Computed values

Task: estimate the rev-vdW-DF2 result for SnReS2Te2 (P3m1).
Answer: volumetric mass density 7.440 g/cm3, mean distance to the closest neighbouring atom 2.831 Å, a 3.240 Å, lattice parameter c 15.33 Å and mean Re-site bond distance (CN = 6) 2.423 Å

Q: What does DFT (PBEsol) give for SrVSb2 (I4/mmm) (remark: not the ground state)?
A: The average volume per atom is 25.7 Å3/atom.

Task: estimate the DFT (PBEsol) result for RhCuAl4 (P4/mmm) (at p = 3 GPa).
Answer: average volume per atom 15.9 Å3/atom

Q: What does MACE-MPA-0 (machine-learned potential) give for Ce2Sb (I4/mmm)?
A: The average volume per atom is 29.3 Å3/atom.
Measurements on it find a volume of 30.65 Å³/atom (293 K, diffraction).

Q: What does PBE+D3(BJ) give for As2P5I3 (Cm)?
A: The shortest bond length from P to its first coordination sphere is 2.186 Å and the d_max from P to its first coordination shell is 2.486 Å.

Q: What does DFT (PBEsol) give for ordered Ba0.5Ca0.5Sb2 (Pm) (-1% (100) biaxial strain)?
A: The average volume per atom is 30.5 Å3/atom.

Task: estimate the DFT (PBEsol) result for ordered Zn3Mo0.5W0.5N4 (Pm) (+1% (010) biaxial strain).
Answer: average volume per atom 12.2 Å3/atom

Task: estimate the DFT (PBE) result for KAuH2O2 (Pm) (remark: doubtful: it includes the strain energy of another functional's geometry).
Answer: ΔE_f -0.72 eV atom⁻¹

Task: estimate the Stillinger-Weber (force field) result for ordered HgS0.5Se0.5 (P3m1) (-2.4% (0001) biaxial strain).
Answer: elastic strain energy 9.568 meV/atom and average in-plane stress (tensile positive) -2.466 GPa

Task: estimate the PET-OMat-S (machine-learned potential) result for HfWN2 (P3m1).
Answer: average volume per atom 13.5 Å3/atom

Q: What does DFT (PBE) give for Pt2Te3 (R-3m) ([0001] axis strained by +3.6%, remaining dimensions unchanged)?
A: The density of states within about 0.2 eV of the Fermi energy is 0.280 states/eV per atom.

Q: What does PET-OMAD-S (machine-learned potential) give for NiHI (P63/mmc) (under uniaxial strain of +1.5% in the [0001] direction)?
A: The average volume per atom is 17.1 Å3/atom.

Q: What does r2SCAN meta-GGA give for a freestanding sheet of zirconium disulfide (-0.75% in-plane biaxial strain)?
A: The min. optical phonon freq. at Γ (imag. as negative) is 160.6 cm-1.

Q: What does PET-OMat-S (machine-learned potential) give for CsCl-type ruthenium monosilicide (Pm-3m)?
A: The isotropic aggregate V_P is 6.918 km s⁻¹, the speed of sound (shear waves, polycrystal) is 3.728 km s⁻¹ and the elastic Debye temperature θ_D is 531.8 K.

Q: What does DFT (PBE) give for ordered Cd0.2Zn0.8S (I-4m2) (+3% (110) biaxial strain)?
A: The electron effective mass m* is 0.15 m_0.

Task: estimate the SevenNet-0 (machine-learned potential) result for ordered CdHf0.5Ti0.5O3 (I4/m) (remark: without LO-TO splitting).
Answer: top zone-centre optical mode 805 cm-1